## rhombohedral PbCdSSe in R3m, rhombohedral, (11-20) slab, d_slab = 10.6 Å
rev-vdW-DF2 results
calculated bandgap energy: 1.56 eV

## orthorhombic VWN2 in Imm2, orthorhombic
vdW-DF-C09 results
calculated bandgap energy: 0.00 eV

## zinc-blende CuCl, (110) slab, d_slab = 9.4 Å
hybrid DFT (HSE06) results
calculated bandgap energy: 2.74 eV
experimental value: bulk CuCl (F-43m): band gap 3.4 eV (0 K)

## rhombohedral ordered Mg0.75Zn0.25O in R-3m, rhombohedral, (11-20) slab, d_slab = 7.6 Å
HSE06+D3(BJ)-ATM results
calculated bandgap energy: 2.74 eV

## Sc3In5BAl3N12 in P31m
hybrid DFT (HSE06) results
calculated bandgap energy: 2.07 eV

## 4H-SiC in P63mc, (10-10) surface, 5.4 Å film, hydrogen-capped
AM05 results
calculated bandgap energy: 3.11 eV
experimental value: bulk SiC (4H, P63mc): band gap 3.1 eV (298 K)

## KNaPb7 in P3m1
DFT (r2SCAN) results
calculated bandgap energy: 0.00 eV

## monoclinic ordered HgAl1.5In0.5Se4 in C2, monoclinic
PW91 results
calculated bandgap energy: 1.33 eV

## tetragonal Li2Sn5 in P4/mbm, tetragonal, (100) slab, d_slab = 15.3 Å
DFT (r2SCAN) results
calculated bandgap energy: 0.00 eV

## α-LiGaO2 in R-3m
DFT (PBEsol) results
calculated bandgap energy: 4.02 eV
experimental value: LiGaO2 (Pna21): optical gap 5.6 eV (at an unstated temperature, on a sample made by ion exchange)

## monoclinic RbBSe3 in P2_1/c, monoclinic, (001) slab, d_slab = 5.9 Å
DFT (PBE) results
calculated bandgap energy: 1.63 eV

## tetragonal Mn2Sb in P4/nmm, tetragonal, (100) slab, d_slab = 5.8 Å
DFT (PBEsol) results
remark: not the ground state
calculated bandgap energy: 0.00 eV

## InAl2As3 in I-4m2
HSE03 results
calculated bandgap energy: 1.74 eV

## monoclinic InBAl2N4 in Pm, monoclinic
DFT (PBE) results
calculated bandgap energy: 2.30 eV

## orthorhombic ordered CsAuBr1.5Cl1.5 in Fmm2, orthorhombic, (110) slab, d_slab = 8.0 Å
HSE06@PBE results
remark: doubtful: the k-mesh, or the interpolation on it, may be too coarse
calculated bandgap energy: 2.41 eV

## orthorhombic Cd2MnS3 in Imm2, orthorhombic, (010) slab, d_slab = 6.0 Å
DFT (PBEsol) results
calculated bandgap energy: 0.72 eV

## SnGe in R3m
DFT (r2SCAN) results
calculated bandgap energy: 0.00 eV

## hexagonal Ru3Ga in P6_3/mmc, hexagonal
optB88-vdW results
calculated bandgap energy: 0.00 eV

## trigonal ordered Al0.5In0.5CuO2 in P-3m1, trigonal
PW91 results
calculated bandgap energy: 0.57 eV

## WSSe in R3m, sheet, 2 layers
DFT-LDA results
calculated bandgap energy: 1.05 eV
experimental value: WSSe (R3m): optical gap 1.77 eV (film, 1 layer, 295 K, micro-photoluminescence peak)

## GdCo5 in P6/mmm
DFT (r2SCAN) results
calculated bandgap energy: 0.00 eV

## w-BN in P6_3mc, hexagonal, (11-20) slab, d_slab = 5.1 Å
DFT-LDA results
calculated bandgap energy: 3.78 eV
experimental value: bulk BN (phase not stated): band gap 6.4 eV (300 K, indirect)

## brucite MgH2O2
PBE0@PBE results
calculated bandgap energy: 7.28 eV

## trigonal ordered Hf0.75Ti0.25S2 in P-3m1, trigonal, freestanding sheet, 1L
hybrid DFT (HSE06) results
calculated bandgap energy: 1.51 eV